Crystal  Symmetry  Case  Functional  Average volume per atom [Å³ per atom]  expt.
Mg3Y  Pm-3m  -  DFT-PBEsol  24.8  -
BeHgGe2P4  I-4  -  DFT-PBEsol  19.6  -
In2BiSb  P-4m2, #115  -  DFT-PBEsol  36.2  -
SrPtO3  Imma, #74  -  DFT-PBEsol  12.3  -
K3NaSe2  P-4m2, #115  -  optB88-vdW  34.8  -
hcp Ar  -  at a pressure of 4 GPa  HSE06+D3  27.2  -
AlN  P4_2/mnm, #136  -  SCAN+rVV10  10.7  AlN (P63mc): volume 10.43 Å³/atom (diffraction)
Ge4SiC3  P3m1, #156  -  HISS+SOC  14.6  -
Zr3Al  P63/mmc  -  DFT-r2SCAN  21.1  Zr3Al (Pm-3m): volume 21.18 Å³/atom (diffraction)
Ru3TiAl2  P-3m1  -  DFT-PBEsol  13.5  -
hawleyite (CdS)  -  under biaxial strain of -0.5% in the (110) plane  DFT-PBEsol  24.7  unstrained CdS (F-43m): volume 24.81 Å³/atom (diffraction)
CaMg3La2  P4/mmm, #123  -  DFT-PBEsol  30.0  -
Ag3Sn  Pm-3m, #221  -  DFT-r2SCAN  18.9  Ag3Sn (Pmmn): volume 18.49 Å³/atom (diffraction)
InAl3N4  P3m1  +2.4% biaxial strain in the (0001) plane  DFT-r2SCAN  12.0  -
Cu2HgPbS4  I-42m  +1% biaxial strain in the (001) plane  DFT-PBEsol  21.8  -
BaMgCu2  R-3m, #166  -  PET-OMat-S (machine-learned potential)  24.9  -